Calculated properties

| Formula | Symmetry | System | Theory | Cell volume per atom [A^3/atom] | measured |
|---|---|---|---|---|---|
| CdB$_2$GeO$_6$ | #148 | - | DFT-PBEsol | 9.7 | - |
| Sc$_3$NbO | #221 | - | r2SCAN+rVV10 | 17.2 | - |
| MoCu$_3$ | #123 | - | DFT (r2SCAN) | 12.5 | - |
| GdIr$_2$Ga$_2$ | #139 | - | DFT (r2SCAN) | 17.9 | - |
| AgCuIn2S2Te2 | C2 | - | optPBE-vdW | 28.4 | - |
| Ag$_2$Pd$_2$SnSb | #99 | - | DFT (LDA) | 18.0 | - |
| LiIrS$_2$ | #164 | - | rev-vdW-DF2 | 15.9 | - |
| MoNi | #123 | - | DFT-PBEsol | 12.7 | - |
| Sn5Si3 | P-43m | - | SOGGA | 28.4 | - |
| HfZr$_2$PbO$_8$ | #121 | - | SevenNet-l3i5 (machine-learned potential) | 12.0 | - |
| TaNb$_2$Si$_3$C$_6$ | #156 | - | MS2 | 12.2 | - |
| K$_2$MnCl$_5$Br | #107 | - | r2SCAN0 | 26.2 | - |
| CuAgZnGeS$_4$ | #82 | - | HISS | 20.0 | - |
| HgInI | #216 | - | vdW-DF2 | 47.6 | - |
| LiTaPtZn | #216 | - | DFT (LDA) | 13.9 | - |
| Ga$_4$Al$_2$P$_3$As$_3$ | #115 | uniaxially strained by +1.5% along [100] | GFN1-xTB (tight binding) | 22.7 | - |
| Y$_4$NiCu$_3$ | #123 | - | PET-OMat-S (machine-learned potential) | 20.5 | - |
| Pd$_2$AuAl | #123 | - | DFT (LDA) | 14.4 | - |
| Fr2AsOCl4F | I4mm | -0.8% uniaxial strain along [001] | PET-MAD-S 1.6 (machine-learned potential) | 27.4 | - |
| Ti$_4$As$_4$TeSe$_3$ | #5 | - | DFT (r2SCAN) | 18.6 | - |
| Ca$_2$Fe$_2$Ge$_2$C | #12 | - | DFT (r2SCAN) | 16.6 | - |
| Sr$_2$AgCuS$_4$ | #12 | - | DFT-PBEsol | 23.1 | - |
| Hf$_2$CuH$_2$ | #139 | - | OFR2 | 11.7 | - |
| NiCoO$_2$ | #166 | - | DFT-PBEsol | 9.3 | - |
| Pt₃TeSSe₄ | P3m1 | (0001) plane strained biaxially by +2% | r2SCAN+D3(BJ) | 21.1 | - |
| Ni$_2$CuAl$_3$ | #65 | external pressure of 20 GPa | DFT-PBEsol | 10.9 | - |
| ZnRh$_2$ | #227 | - | OFR2 | 14.9 | - |
| LaPdAs | #216 | - | AM05 | 23.3 | - |
| InAl$_4$As$_3$P$_2$ | #44 | - | DFT-PBEsol | 22.8 | - |
| FeOsRhGe | F-43m | - | hybrid DFT (HSE06) | 13.5 | - |
| Pd8CuAu | Cmmm | - | DFT (r2SCAN) | 14.9 | - |
| SrMgSn | #62 | - | PET-OMAD-S (machine-learned potential) | 28.7 | volume 29.35 Å³/atom (diffraction) |